Computed values

PbCdSe2 (space group C2/m) by PET-MAD-S 1.6 (machine-learned potential) → softest optical mode frequency at q = 0 (negative if unstable) 37.44 cm-1
GeS3 (space group P2_1/m) by r2SCAN+rVV10 → calculated E_gap 0.23 eV [experiment: GeS3 (amorphous): optical gap = 2.73 eV]
ZrHfSnTe6 (space group P3m1) by BEEF-vdW (remark: without LO-TO splitting) → maximum zone-center phonon frequency (no LO-TO splitting) 201 cm-1
vacancy-ordered double perovskite cesium hexachloroplatinate, +1.6% uniaxial strain along [110] by HSE06 hybrid DFT (remark: doubtful) → reciprocal of the direction-averaged inverse hole effective mass 3.708 m_e
PdTe2 (space group P-3m1), -3% biaxial strain in the (10-10) plane by HSE06 hybrid DFT → calculated E_gap 0.00 eV [experiment: unstrained PdTe2 (P-3m1): band gap = 0 eV (a metal, no gap)]
Tl3AsS3 (space group R3m), -0.8% biaxial strain in the (0001) plane by LAK → calculated lowest direct band-gap energy E_dir 1.855 eV
CaSiP2O8 (space group C2/c) by RS-DDH → calculated E_gap 9.43 eV
Sc2AsSe (space group Pmmn) by HSE06 hybrid DFT → bulk modulus B0 89 GPa
MoNi3 (space group Pmmn), +1.2% biaxial strain in the (010) plane by r2SCAN meta-GGA → maximum first-shell bond length around nickel 2.594 Å, lattice strain perpendicular to the (010) planes -0.843 %
Sn7S5Se2 (space group C2/m) by r2SCAN meta-GGA → E_f -0.41 eV per atom
PdO2F5 (space group P1), at 1 GPa by r2SCAN+D3(BJ) → reflectivity R(λ = 589 nm) 13.36 %, real refractive index (193 nm) 0.394, Im(ñ) at 193 nm 1.703
cubic calcium titanate (space group Pm-3m) by r2SCAN meta-GGA → threshold energy for strong absorption (10 per micrometer) 3.190 eV, reflectivity R(λ = 589 nm) 18.48 %, real refractive index (589 nm) 2.508, Im(ñ) at 589 nm 0.000, real refractive index (193 nm) 1.913, Im(ñ) at 193 nm 1.024 [experiment: CaTiO3 (perovskite, Pnma): refractive index = 2.34 (natural mineral)]
Ca4Mn3Zn (space group Pmm2), at 3 GPa by GGA-PBEsol → V/N 22.9 Å³/atom
InGaS3 (space group Cmc21), -1.2% biaxial strain in the (010) plane by r2SCAN+rVV10 → reciprocal of the direction-averaged inverse hole effective mass 0.811 m_e
TiAg2Al (space group P4/mmm) by r2SCAN meta-GGA → crystal density 7.258 g/cc, mean nearest-neighbor separation 2.780 Å, a-axis lattice constant 2.975 Å, c 7.514 Å, Ag-site bond length averaged over the 13 nearest neighbours 2.922 Å
SnTe2 (tin ditelluride) (space group P6_3mc), -3% biaxial strain in the (0001) plane, other dimensions held by DFT-LDA (remark: doubtful: it relaxed to a cell whose proportions differ from the given one's by over 8%) → calculated E_gap 0.00 eV